formula & symmetry & case & functional & remark & result & expt. \\
\hline
LaCuHf2N4 & Cmcm & N vacancy, site 4c at 0 0.44 0.25 & DD-RSH-CAM & further charges may be stable & transition level ε(2+/+) measured from the VBM 0.25 eV; transition level ε(2+/+) measured down from the CBM 0.77 eV; transition level ε(+/0) measured from the VBM 1.02 eV; transition level ε(+/0) measured down from the CBM 0.00 eV & - \\
Na$_2$Cu$_2$ZrS$_4$ & C2/m & $\mathrm{Zr_{Cu}}$ & HSE06 & further charges may be stable & transition level ε(3+/2+) measured from the VBM 0.62 eV; transition level ε(3+/2+) measured down from the CBM 0.11 eV; transition level ε(2+/+) measured from the VBM 0.68 eV; transition level ε(2+/+) measured down from the CBM 0.05 eV; transition level ε(+/0) measured from the VBM 0.72 eV; transition level ε(+/0) measured down from the CBM 0.01 eV & - \\
LiNbO3-type ZnTiO$_3$ & - & $\mathrm{V_{Ti}}$ & r²SCAN with HSE06 band edges & - & ZPL of the conduction-band-to-defect transition (initial charge state +1) 3.00 eV; reorganization energy for electron capture by the q = +1 defect 1.22 eV; mean phonon energy E$_{ph}$ for capture of an electron by the +1 charge state 89 meV; lower-bound estimate of the Huang–Rhys parameter S for electron trapping in charge state +1 13.7; classical energy barrier to non-radiative electron capture by the defect in charge state +1 0.64 eV; E$_{em}$ (radiative e⁻ capture, initial charge +1) 1.77 eV & - \\
InGaZnO$_4$ & P2/m & ($\mathrm{N_{O}}$–$\mathrm{Sn_{In}}$) defect complex, an ordered alloy & HSE06 & - & magnetic moment (q = +1) 1 μ_B; magnetic moment (q = 0) 0 μ_B & - \\
BiGaTeO6 & P312 & Mg on Ga's site & r²SCAN with HSE06 band edges & - & transition level ε(0/-) measured from the VBM 0.01 eV; transition level ε(0/-) measured down from the CBM 3.57 eV & - \\
Na$_2$Pd$_3$O$_4$(011) surface & Immm & terminated by Pd over O & r2SCAN & - & specific surface energy 1.2 J/m^2 & - \\
Te$_2$SO$_7$ & Pmn2$_1$ & $\mathrm{O_{i}}$, in the growth that favours it most & r²SCAN+rVV10 with HSE06 band edges & The perfect crystal gains by a distortion that a defect or a carrier set off in another calculation, so it is probably unstable at 0 K, and these numbers are for the undistorted form & formation energy (E$_F$ = E$_g$/2) 1.66 eV & - \\
antiperovskite Mn$_3$PdN & - & neutral $\mathrm{V_{Mn}}$, Mn-rich & r2SCAN & - & energy of formation with atoms fixed at their unrelaxed positions 1.62 eV; total magnetic moment change ΔM 4 μ_B & - \\
La$_2$CuSbS$_5$(100) surface & Ima2 & terminated by half a layer of S over LaSbS, from the bulk band edges & HSE06 & - & E$_{vac}$ − E$_{CBM}$ 3.7 eV & - \\
Gd$_6$MoO$_{12}$ & R-3 & neutral $\mathrm{V_{Mo}}$, Mo-rich & r2SCAN & - & E$_{form}$ 14.5 eV & - \\
CuCr2Se4 & Fd-3m & - & r2SCAN & - & average volume per atom 20 Å^3/atom & volume = 19.72 Å³/atom (293 K, diffraction) \\
alpha-quartz SiO2 & P3221 & As on Si's site next to Mg on Si's site & HSE06 & the host may rearrange around As_Si–Mg_Si(+2); shallow levels aren't counted & highest stable charge state 2 e & - \\
L12 Pd$_3$Sn(111) surface & - & terminated by Pd$_3$Sn over Pd$_3$Sn & r2SCAN & - & work function φ 4.7 eV & - \\
beta-Si$_3$N$_4$ & P6$_3$/m & ($\mathrm{Ge_{Si}}$–$\mathrm{P_{Si}}$) defect complex & HSE06 & shallow levels aren't counted & highest stable charge state 1 e & - \\
57R-SiC(10-11) surface & - & terminated by SiC over SiC, SiC and Si$_2$C$_2$, from the bulk band edges & HSE06 & - & ionization energy 6.2 eV & SiC (phase not stated): ionisation energy = 6.46 eV (p-type; sum of electron affinity and band gap) \\
CaV$_2$O$_6$·4H$_2$O(011) surface & P-1 & terminated by H over H (out of OH), OH$_2$ (out of O$_2$H$_2$), O (out of O$_2$H$_2$), H, O (out of OH), OH and Ca & r2SCAN & - & H surface-atom displacement along the outward normal, referenced to the slab center -0.33 Å & - \\